Calculated properties

CdHfO$_{3}$ (cadmium hafnate) (space group R3c, No. 161); DFT (PBE); mean atomic volume: 13.0 Å3/atom
rock salt germanium monoselenide (space group Fm$\bar{3}$m, No. 225), under biaxial strain of +3% in the (001) plane; MS2; mean atomic volume: 22.9 Å3/atom; vs measured: unstrained GeSe (Pnma): volume = 22.91 Å³/atom (diffraction)
ZrZn3 (space group Fm-3m); PET-MAD-S 1.6 (machine-learned potential); mean atomic volume: 16.0 Å3/atom
W$_{2}$NbCN$_{2}$ (space group P3m1, No. 156); PET-OMat-S (machine-learned potential); mean atomic volume: 10.7 Å3/atom
RbCa2AsSe (space group I-4m2); r2SCAN meta-GGA; mean atomic volume: 40.6 Å3/atom
Ga$_{3}$N$_{2}$As (space group P3m1, No. 156), under biaxial strain of -0.5% in the (0001) plane; DFT (PBEsol); mean atomic volume: 14.6 Å3/atom
SnCdS$_{2}$ (space group P4mm, No. 99); r2SCAN+rVV10; mean atomic volume: 24.4 Å3/atom
wurtzite aluminum arsenide; SevenNet-0 (machine-learned potential); mean atomic volume: 23.6 Å3/atom; vs measured: AlAs (F-43m): volume = 22.67 Å³/atom (diffraction)